First-principles data

DFT-PBE predicts that A15 Nb3Si (space group Pm-3n) has an E_f of -0.38 eV/atom.
DFT-PBEsol gives Zr4CN3 (space group P4/mmm) (on the lattice of Ti4CN3) a phonon-limited in-plane resistivity ρab at room temperature of 6.521 uOhm cm, a phonon-limited electrical resistivity ρc at room temperature of 6.530 uOhm cm, a dimensionless electron–phonon coupling λel-ph of 0.465 and an electron mean free path (EMFP) at room temperature of 12.42 nm.
In experiments on unstrained KTaO3 (Pm-3m), the volume is 12.69 Å³/atom (298 K, diffraction). DFT-PBEsol predicts that KTaO3 (space group Pm-3m) (-1.5% uniaxial strain along [001]) has an average volume per atom of 12.6 Å3/atom.
PBE+rVV10L predicts that hcp yttrium (+1.5% biaxial strain in the (11-20) plane) has a DOS near EF (about ±0.2 eV) of 2.032 states/eV per atom, an average vF of 2.501 10⁵ m/s, an orientationally averaged unscreened plasma frequency of 3.867 eV, a product of resistivity and electron mean free path, averaged over directions of 10.49 10⁻¹⁶ Ω m², an E_strain of 3.906 meV atom⁻¹ and a mean in-plane stress (negative in compression) of 1.280 GPa.